compound & symmetry & method & result & experiment \\
\hline
rutile HfO₂ & - & GW (G0W0@PBEsol) & computed band gap E_g 5.57 eV & HfO2 (phase not stated): band gap = 5.68 eV \\
ordered In₀.₅Al₀.₅P₀.₅Sb₀.₃₇₅As₀.₁₂₅ & R3m & r2SCAN meta-GGA & computed lowest direct bandgap 0.695 eV & - \\
ordered Sn₀.₅Ge₀.₅Te & P4/mmm & DFT (PBE) & average volume per atom 29.9 Å3/atom & - \\
VMoGe₄ & Pmc2₁ & r2SCAN meta-GGA & average volume per atom 15.4 Å3/atom & - \\
K₆CdTe₄ & P6₃mc & HSE06@PBE & computed lowest direct bandgap 2.314 eV & band gap = 2.51 eV (powder, optical) \\
ordered AlP₀.₂Sb₀.₈ & R3m & PET-OMat-S (machine-learned potential) & C44 26.29 GPa; Poisson's ratio (Hill) 0.266; Vickers hardness predicted by an empirical model 4.432 GPa; longitudinal acoustic velocity (polycrystalline average) 4.894 km/s; aggregate shear-wave velocity V_S 2.765 km/s; Debye temperature Θ_D from the average sound velocity 300.7 K & - \\
InGaAlP3 & Cm & PBE+D3(BJ) & average electron effective mass 0.36 m₀ & - \\
Hg₅ZnS₅Se & P2 & Stillinger-Weber (force field) & shear modulus (VRH average) 22.22 GPa; Young's modulus (Voigt–Reuss–Hill average) 59.89 GPa; Poisson's ratio (Hill) 0.348; longitudinal acoustic velocity (polycrystalline average) 3.603 km/s; aggregate shear-wave velocity V_S 1.740 km/s; Debye temperature Θ_D from the average sound velocity 200.0 K & - \\